SevenNet-0+D3(BJ) (machine-learned potential) predicts that trigonal Ga4SSe2Te (#156) (P3m1 atomic arrangement with 12% mixed pairs) has an average volume per atom of 25 Å3/atom. PET-OMAD-S (machine-learned potential) predicts that rhombohedral Li4Au2SnPb intermetallic (#160) has a stiffness matrix element C44 of 17.23 GPa. PET-OMat-S (machine-learned potential) gives hexagonal tantalum niobium phosphide (Ta2NbP3) (#174) (remark: without LO-TO splitting) a highest-frequency Γ mode without LO–TO splitting of 406 cm^-1. DFT-PBE gives triclinic aluminum indium tungsten oxide (Al5InWO12) (#1) (+1% (001) biaxial strain) a unit cell dimension a of 5.714 Å, a b-axis length of 5.851 Å, a c of 5.983 Å, a density of 5.450 g cm⁻³, an average distance from each atom to its closest neighbor of 1.902 Å and a shortest Al nearest-neighbour distance of 1.849 Å. DFT-PBE gives rhombohedral Ho2Mn15Ir2 intermetallic (#166) a unit cell dimension a of 8.724 Å and a c of 11.77 Å. DFT-PBE gives trigonal CoCu intermetallic (#156) a near-Fermi-level density of states (DOS, window half-width ≈ 0.2 eV) of 0.532 states/eV per atom, a mean Fermi velocity ⟨vF⟩ of 4.725 10⁵ m/s, a spin polarization ratio near the Fermi energy of -41.36 % and a largest local magnetic moment (spin contribution) of 1.676 μB. Experiment gives RuAl (Pm-3m) a = 2.992 Å (quoted from Fleischer et al.) and a density of 7.87 g/cm³ (CsCl type (B2), theoretical density). DFT (LDA) predicts that CsCl-type ruthenium aluminide has a unit cell dimension a of 2.954 Å, a density of 8.248 g cm⁻³ and an average distance from each atom to its closest neighbor of 2.558 Å. r²SCAN+D3(BJ) predicts that Ga4TeSe3 (P-3m1) (+4.5% shear strain between [11-20] and [0001]) has an average distance from each atom to its closest neighbor of 2.469 Å, a shortest Ga nearest-neighbour distance of 2.422 Å and a maximum first-shell Ga–neighbour separation r_max of 2.602 Å. PBE+U gives trigonal strontium hafnium manganese oxide (Sr3HfMn2O9) (#164) a net magnetic moment μ of 0.0 Bohr magnetons per atom. GLLB-SC predicts that trigonal BrPb2Sb (#156) (+1.5% biaxial (0001) strain at constant perpendicular cell length) (remark: doubtful) has a hole eff. mass (directional harmonic avg.) of 1.108 m_e. Measurements on SrTiO3 (Pm-3m) find a bulk modulus of 178.7 GPa (perovskite, isothermal). SevenNet-0 (machine-learned potential) predicts that cubic SrTiO3 (Pm-3m) has a compression modulus of 167 GPa. PET-OMAD-S (machine-learned potential) predicts that tetragonal CCa2LaP (#99) has a compression modulus of 47 GPa. DFT (LDA) gives rhombohedral CSiTaV (#160) (ε_[0001] = -1%, uniaxial) an average volume per atom of 12 Å3/atom. DFT-PBEsol predicts that HfN (P63/mmc) (+3.6% uniaxial strain along [0001], other dimensions held) (remark: without LO-TO splitting) has a highest-frequency Γ mode without LO–TO splitting of 599 cm^-1. DFT-r2SCAN predicts that tetragonal bismuth dioxide (BiO2) (#136) (ε_[001] = +2.4%, uniaxial) has an avg. transverse strain εT of -0.936 %. PET-MAD-S 1.6 (machine-learned potential) predicts that HfZr2Ta2N5 (R-3m) has a lowest zone-center optical phonon frequency (negative if imaginary) of 78.06 cm^-1. DFT-r2SCAN gives monoclinic gallium aluminum antimonide (GaAl3Sb4) (#9) (remark: doubtful) an average electron effective mass of 0.11 m_e. PET-OMAD-S (machine-learned potential) gives cubic tantalum germanide (TaGe) (#216) an average volume per atom of 24 Å3/atom. DFT-PBE predicts that Rh5Ni3 (Cmm2) (on the lattice of Pt5Ni3) has a calculated band-gap energy of 0.0 eV. DFT-PBE predicts that monoclinic Au2I2PTe3 (#6) (+2% biaxial (001) strain at constant perpendicular cell length) has an average distance from each atom to its closest neighbor of 2.834 Å, a shortest Te nearest-neighbour distance of 2.543 Å and a maximum first-shell Te–neighbour separation r_max of 2.840 Å. HSE06@PBE gives Na3As (Fm-3m) (-1.5% uniaxial strain along [110]) a calculated direct band gap of 0.858 eV. DFT-PBE gives trigonal C6GeSi5 (#156) (external pressure of 4 GPa) a hole eff. mass (directional harmonic avg.) of 0.612 m_e. DFT-PBEsol gives Ge3Si5 (Amm2) (+1.5% biaxial strain in the (001) plane) a strain energy per atom of 4.281 meV atom⁻¹ and a ⟨σ∥⟩ (tension positive) of 2.213 GPa. DFT (LDA) gives trigonal BN2Sc (#156) an average electron effective mass of 0.99 m_e.